Simulation summary

AlB2P3 (space group P3m1), at 4 GPa
functional: PBE0-1/3
theoretical E_gap: 1.9 eV

Na2LiAgAu2C6 (space group C2)
functional: HSE06 hybrid DFT
hole eff. mass (directional harmonic avg.): 1.057 m0
G_VRH: 17.02 GPa
E_VRH: 44.22 GPa
largest normal-mode wavenumber at the simulation cell's Brillouin-zone center: 2064 cm^-1
mixing energy relative to Na2LiAg3C6 and Na2LiAu3C6 in the R32 structure: -1.701 meV/atom
VRH Poisson's ratio: 0.299

In2TeSe (space group P1)
functional: PBEsol+D3(BJ)
remark: doubtful: it relaxed to a cell whose proportions differ from the given one's by over 8%
largest normal-mode wavenumber at the simulation cell's Brillouin-zone center: 205.3 cm^-1

monoclinic V2S3Se (space group Pm), cell parameters taken from Mo2S3Se
functional: HSE06+D3(BJ)
magnetic moment: 0.3 μB/atom

orthorhombic Cu-Sn compound CuSn5 (space group Cmmm)
functional: r2SCAN meta-GGA
lowest zone-centre optic mode frequency (negative when imaginary): -60.70 cm^-1

VMo3Cu4Al4 (space group I4mm), at 8 GPa
functional: MACE-MPA-0 (machine-learned potential)
lowest zone-centre optic mode frequency (negative when imaginary): -26.76 cm^-1

ZrNb2W (space group P4/mmm)
functional: vdW-DF-cx
volume per atom: 18 Å³ per atom

rhombohedral Mo2GeSn (space group R-3m)
functional: HSE06 hybrid DFT
lowest zone-centre optic mode frequency (negative when imaginary): -61.98 cm^-1

rhombohedral NaBiSeTe (space group R3m)
functional: revPBE0
theoretical E_g (direct): 2.722 eV

tetragonal manganese iron zinc nitride MnFe2ZnN (space group P4/mmm), under biaxial strain of -1% in the (110) plane
functional: r²SCAN+rVV10
volume per atom: 11 Å³ per atom

monoclinic PNO (space group Cc), under biaxial strain of +3% in the (001) plane
functional: vdW-DF3-opt1
theoretical E_gap: 5.0 eV

chalcostibite CuSbS2 (space group Pnma), -1.2% biaxial strain in the (100) plane
functional: N12-SX
theoretical E_g (direct): 1.759 eV
expt.: unstrained CuSbS2 (Pnma): smallest direct gap 1.6 eV (300 K, optical absorption)

cubic Zr-Pd-Ni-Sn compound ZrPdNiSn (space group F-43m)
functional: mBEEF
volume per atom: 17 Å³ per atom

CaSnTe2 (space group P4/mmm)
functional: DFT (PBEsol)
hole eff. mass (directional harmonic avg.): 0.053 m0

Pb2SrS3 (space group P-3m1)
functional: MACE-MPA-0 (machine-learned potential)
elastic constant C44: 36.47 GPa
VRH Poisson's ratio: 0.266
polycrystalline longitudinal sound velocity: 3.752 km/s
polycrystalline transverse sound velocity: 2.118 km/s
θ_D from elastic constants: 232.4 K

hexagonal Ti-Zr-In compound TiZrIn (space group P6_3/mmc)
functional: HSE06 hybrid DFT
volume per atom: 20 Å³ per atom

hexagonal copper(III) fluoride (CuF3) (space group P6_322), under biaxial strain of -2% in the (10-10) plane
functional: r2SCAN meta-GGA
unit-cell parameter c: 4.364 Å
theoretical density: 4.814 g/cm³
mean nearest-neighbour distance: 1.865 Å
shortest F–X distance (X in the first shell): 1.860 Å
d_max from F to its first coordination shell: 1.883 Å
strain along the (10-10) plane normal: 1.996 %

GdRbO2 (space group R-3m)
functional: HSE12s
volume per atom: 20 Å³ per atom
expt.: volume 17.79 Å³/atom (diffraction)

orthorhombic InAl2B2N5 (space group Imm2), under uniaxial strain of +3% in the [001] direction
functional: r2SCAN meta-GGA
strain energy: 9.363 meV/atom
σ_uniaxial (tensile > 0): 11.13 GPa

cubic tin phosphide Sn3P4 (space group P-43m)
functional: DFT (PBEsol)
volume per atom: 24 Å³ per atom

orthorhombic Ba2Y2Ag2S4TeSe (space group Amm2)
functional: TASK
remark: doubtful
hole eff. mass (directional harmonic avg.): 0.682 m0

rhombohedral Mn-Ni-Ga compound MnNi4Ga3 (space group R-3m)
functional: PET-OMat-S (machine-learned potential)
ΔH_f: -0.3 eV/atom

tetragonal Cd2ZnSe2Te (space group I-4m2)
functional: HSE06 hybrid DFT
theoretical E_gap: 1.4 eV

monoclinic scandium indium selenide ScInSe2 (space group Cm)
functional: BEEF-vdW
theoretical E_gap: 0.2 eV